VTcI6 (space group P42/m), element: V by PBEsol+U+V (U and V by linear response) => maximum atomic moment m_max within PBEsol+U+V 2.63 Bohr magnetons
YNi3Cu2 (space group P6/mmm, #191) by r²SCAN => cell volume per atom 14 Å^3/atom
NaMnCl4 (space group R-3) by r²SCAN+U => net magnetic moment μ 0.7 μB/atom
Ag3BiS3 (space group R3c) by r²SCAN => E_f -0.2 eV per atom
Li5Cr3O8 (space group F222, #22) by r²SCAN => cell volume per atom 8 Å^3/atom
Bi5Se2S3I5 (space group Cm, #8) by r²SCAN => net magnetic moment μ 0.0 μB/atom
LiScCl3 (space group Fddd, #70) by r²SCAN => crystal density 2.51 g/cc, cohesion energy 3.98 eV per atom, N(EF) 0.065 per eV per atom
Lu2HgF8 (space group Ama2, #40) by HSE06 => cell volume per atom 16 Å^3/atom
Bi2O3 (space group Iba2, #45), compare: structure by GGA-PBE => PBE band gap 2.00 eV; vs lab value: Bi2O3 (P21/c): band gap = 2.9 eV
AgBi3Te3S2 (space group P21/m) by GGA-PBE => cell volume per atom 31 Å^3/atom
VFe3 (space group P4_2/mnm, #136) by r²SCAN => cell volume per atom 12 Å^3/atom
RbCd2Tl2 (space group I4/mmm) by r²SCAN => computed energy gap 0.0 eV
Co2FeGa (space group Pm-3m, #221) by GGA-PBE => E_f -0.2 eV per atom; vs lab value: Co2FeGa (Fm-3m): formation enthalpy = -103.2 kJ/mol (powder, 298 K, high-temperature direct synthesis calorimetry)
ScHf2Pt3Sn3 (space group I-4m2, #119), without spin polarization by GGA-PBE => computed energy gap 0.0 eV
TlBiGe3Te5 (space group R3m, #160) by r²SCAN+rVV10 => E_f -0.1 eV per atom
ZnAlSbTe (space group Pmm2, #25) by r²SCAN+rVV10 => crystal density 4.95 g/cc, energy relative to the most stable decomposition products 8 meV atom⁻¹, cohesion energy 3.06 eV per atom
NiU3O10 (space group P-1) by r²SCAN+U => crystal density 7.70 g/cc, energy relative to the most stable decomposition products -19 meV atom⁻¹
CeNH (space group R-3m, #166) by r²SCAN => E_f -1.2 eV per atom
Ba3Ti2Tc2O11 (space group C2/m, #12) by r²SCAN+U => computed direct band gap 1.54 eV
CuNi2S4 (space group Fd-3m, #227) by r²SCAN+rVV10 => maximum on-site magnetic moment 0.50 Bohr magnetons, spontaneous magnetization 0.11 T, absolute value of the spin polarization at EF 89 %, lowest energy among non-FM spin configurations, referenced to FM 16 meV per magnetic atom
RbTiCl3 (space group Cm, #8) by r²SCAN+rVV10 => crystal density 3.12 g/cc, cohesion energy 4.01 eV per atom
Mn2RuSbO6 (space group P1, #1) by r²SCAN+U => crystal density 6.12 g/cc, energy relative to the most stable decomposition products 56 meV atom⁻¹
CsLiFeS2 (space group C2/m) by r²SCAN => cell volume per atom 23 Å^3/atom
CaAuAs (space group P6_3/mmc, #194) by r²SCAN => E_f -1.0 eV per atom